- CdHg₃S₄ in P-43m: HSE calculated band gap 0.9 eV
- B4P3N in Cm: GGA-PBE hole mass (harmonic mean over directions) 0.361 m_e
- TiTa₂NbN₄ in I-4m2, using the TiTa₂NbC₄ cell parameters: r²SCAN mean distance to the nearest neighbour 2.202 Å, mean distance from the N site to its 6 nearest neighbours 2.219 Å
- 3C-SiC in F-43m, uniaxial strain ε = -2% along [001]: PET-OMAD-S (machine-learned potential) volume 10 Å³/atom; vs lab value: unstrained SiC (F-43m): volume 10.35 Å³/atom (diffraction)